Computed values

1. Sc$_2$InAl$_3$Mg$_3$O$_{12}$ (#8): DFT-PBEsol mean atomic volume 11 Å³/atom
2. CrCl$_3$, 2D sheet, +1.5% in-plane biaxial strain: MS2 CBM depth below vacuum 4.3 eV
3. ordered GaTe$_{0.5}$Se$_{0.5}$ (#187): PBEsol+D3 shear modulus (VRH average) 19.41 GPa, modulus of elasticity (Hill average) 48.98 GPa, single-crystal elastic constant C11 81.05 GPa, single-crystal elastic constant C12 22.47 GPa, single-crystal elastic constant C13 18.48 GPa, single-crystal elastic constant C33 42.79 GPa
4. AuCuSn$_2$ (#146), +2% (0001) biaxial strain, out-of-plane dimension fixed: DFT (r2SCAN) DOS within ~0.4 eV of E$_F$ 0.352 states/eV per atom, strain energy 9.481 meV atom⁻¹, mean in-plane stress (negative in compression) 3.680 GPa
5. LiNbO$_3$ (#12), uniaxially strained by +1.6% along [100], zero transverse strain: DFT-PBEsol strain energy 1.497 meV atom⁻¹, longitudinal stress in uniaxial tension (+) or compression (−) 3.015 GPa
6. ZnSiO$_3$ (#57): DFT (r2SCAN) volumetric mass density 3.374 g/cm³, mean nearest-neighbor separation 1.683 Å, lattice constant a 9.360 Å, lattice parameter b 10.87 Å, c 5.475 Å, mean distance between the zinc site and the 6 closest atoms 2.204 Å [expt.: ZnSiO3 (ilmenite, R-3): density = 5.253 g/cm³ (X-ray density, powder X-ray diffraction)]
7. NbWS4 (P-6m2): PET-OMat-S (machine-learned potential) (remark: doubtful: it includes the strain energy of another functional's geometry) ΔE$_f$ -0.9 eV atom⁻¹
8. ReTcB$_4$ (#12), -1.5% isotropic strain within the (001) plane: DFT-PBEsol longest Re–neighbour distance in the first coordination sphere 2.244 Å, lattice strain perpendicular to the (001) planes 0.774 %
9. Zn2HfSnO6 (R3): AM05 electron band mass 0.28 m₀
10. ordered AlAs$_{0.875}$Sb$_{0.125}$ (#6), uniaxially strained by -1.2% along [010]: HSEsol calculated lowest direct bandgap 1.913 eV
11. ordered Hf$_{0.25}$Ti$_{0.75}$O$_2$ (#12), uniaxially strained by +3% along [010]: GFN1-xTB (tight binding) mean atomic volume 10 Å³/atom
12. Nb$_3$WO$_8$ (#10): DFT-PBE mean atomic volume 12 Å³/atom
13. HfZrGe$_2$O$_8$ (#82), -2% isotropic strain within the (001) plane: DFT (r2SCAN) lattice constant a 4.765 Å, c 10.73 Å, volumetric mass density 7.404 g/cm³, mean nearest-neighbor separation 1.816 Å, minimum first-shell coordination distance d$_{min}$ of Ge 1.760 Å, longest Ge–neighbour distance in the first coordination sphere 1.760 Å
14. cubic perovskite CsCaF$_3$ (#221): DFT (LDA) mean atomic volume 17 Å³/atom
15. ZrSiTe (#129), at the lattice parameters of ZrGeTe: PBE+D3(BJ) bulk modulus B 85 GPa [expt.: ZrSiTe (P4/nmm): bulk modulus = 40.9 GPa (single crystal, high-pressure single-crystal X-ray diffraction)]
16. Al4P2AsSb (Cm): PET-MAD-S 1.6 (machine-learned potential) shear modulus (VRH average) 38.11 GPa, modulus of elasticity (Hill average) 96.03 GPa, ν (Hill average) 0.260, estimated Vickers hardness (empirical correlation) 5.754 GPa, longitudinal acoustic velocity (polycrystalline average) 5.986 km s⁻¹, S-wave velocity of the polycrystalline material 3.409 km s⁻¹